Calculated properties

[LDA] Pb2TiSnO6 (I4/m), -0.5% biaxial strain in the (110) plane: cell volume per atom = 12 A^3/atom
[HSE06] Mo3IrO8 (R-3): max. atomic spin moment ms = 1.105 Bohr magnetons
[SevenNet-0 (machine-learned potential)] alpha-tellurium dioxide (P41212): cell volume per atom = 16 A^3/atom [observed: volume = 14.70 Å³/atom (diffraction)]
[WC] ordered In1.5Ga0.5O3 (R-3), R-3 atomic arrangement with 12% mixed pairs (remark: doubtful: it includes the strain energy of another functional's geometry): energy relative to the ordered R3 structure = 8.889 meV/atom
[rev-vdW-DF2] TaMoSTe3 (P3m1), +0.75% shear strain between [1-100] and [0001]: N(E) within ~0.2 eV of EF = 0.617 states/eV per atom, energy relative to the unstrained structure = 0.045 meV/atom, shearing stress = 0.092 GPa
[PBE+D3(BJ)] SnSSe (C2/m): bulk modulus K = 34 GPa
[PBEsol] calcium copper oxychloride (I4/mmm), +1.2% isotropic strain within the (001) plane: out-of-plane strain ε⊥ for the (001) orientation = -1.433 %
[PW91] B2 MnHg (remark: doubtful: it includes the strain energy of another functional's geometry): formation energy per atom = 0.0 eV per atom [observed: formation enthalpy = -1 kcal/mol]